1. SnAuCa (Pnma): r²SCAN density 8.24 g/cm³, energy above competing phases 7 meV/atom, cohesive energy 3.72 eV/atom, states at Fermi level 0.38 per eV per atom
2. Bi2Au3Cs3 (R-3m): PBE energy of formation -0.40 eV per atom
3. ZnMn2Po4 (Fd-3m), transition: Curie: PBE linear response, Monte Carlo Curie temperature by linear response 365 K
4. Na4UO5 (I4/m): PBE density 4.96 g/cm³, energy above competing phases -55 meV/atom, cohesive energy 4.95 eV/atom
5. BeLiN (P6_3mc): r2SCAN+rVV10 density 2.03 g/cm³, cohesive energy 4.41 eV/atom
6. Cu2BaSiSe4 (I222): HSE06 calculated band gap 1.50 eV [experiment: Cu2BaSiSe4 (trigonal): band gap = 2.62 eV (single crystal)]
7. VCuBr4 (Cmcm): r2SCAN+rVV10 energy of formation -0.86 eV per atom
8. LuSeI (Pmmn): r²SCAN calculated band gap 2.63 eV
9. CdS2O7 (P2_12_12_1): r²SCAN energy of formation -1.40 eV per atom
10. Fe3Sr2O6Br (Fmm2): r²SCAN volume 18.8 Å³ per atom
11. CuGaO5P (C2/c): r2SCANh calculated band gap 3.18 eV
12. CuY3SiS7 (P6_3): r2SCANh net moment 0.00 μB per atom
13. GaCuTh (P6_3mc): r²SCAN density 9.66 g/cm³, cohesive energy 4.70 eV/atom, states at Fermi level 0.208 per eV per atom
14. SnK2As2S6 (P-3): PBE calculated band gap 1.00 eV [experiment: optical gap = 1.89 eV (at an unstated temperature, by diffuse reflectance, on a powder)]
15. V4C3 (R-3m): r²SCAN bulk modulus 273 GPa
16. Na2KRb3P2 (P-3m1): r²SCAN electronic permittivity by r2SCAN 5.80
17. NiK2O2 (I4/mmm): r²SCAN density 2.86 g/cm³, energy above competing phases -29 meV/atom, cohesive energy 3.74 eV/atom
18. B2 RbI: HSE06 calculated least direct gap 4.69 eV [experiment: RbI (rock salt, Fm-3m): band gap = 6.3 eV (mostly low-temperature values)]
19. Ir4Os2Hf2B (Imm2): r²SCAN volume 14.5 Å³ per atom
20. NH3Cl2 (R3m): r2SCAN+D4 density 1.99 g/cm³, energy above competing phases 160 meV/atom
21. MnPbF6 (R-3m): r²SCAN volume 12.7 Å³ per atom
22. MoNbCsO6 (Ima2): r²SCAN energy of formation -2.53 eV per atom
23. CaSr4O5 (C2/m): HSE06 calculated band gap 4.86 eV
24. Pt8Ir (R-3), without spin polarization: r²SCAN density 21.33 g/cm³, cohesive energy 5.81 eV/atom, states at Fermi level 1.681 per eV per atom
25. BaCoTeO6 (P312): r2SCAN+U volume 14.4 Å³ per atom
26. Cs5S2Cl (I4/mcm): HSE06, on r2SCAN+rVV10's cells slope of the HSE06 band gap with pressure 283 meV per GPa, HSE06 gap's slope with the logarithm of the volume -4.42 eV
27. CrV2O4 (I41/amd): r2SCAN+U net moment 1.14 μB per atom
28. WB (Pnma): PBE bulk modulus 338 GPa [experiment: WB (I41/amd): bulk modulus = 381 GPa (powder, radial X-ray diffraction in a diamond anvil cell to 36 GPa)]
29. Ni3SiSe (P2_1/m): r2SCAN+rVV10 density 7.04 g/cm³, energy above competing phases 60 meV/atom, cohesive energy 4.86 eV/atom, states at Fermi level 0.63 per eV per atom
30. Ga6Fe6Sc (Immm): r²SCAN volume 14.0 Å³ per atom [experiment: volume = 13.99 Å³/atom (diffraction)]
31. Pt3Li4O8 (R-3m), compare: mixture: RPBE against the same mixture energy in RPBE above the mixture of its competing phases 31 meV per atom
32. WHgPb2O6 (P-1): r²SCAN calculated least direct gap 3.02 eV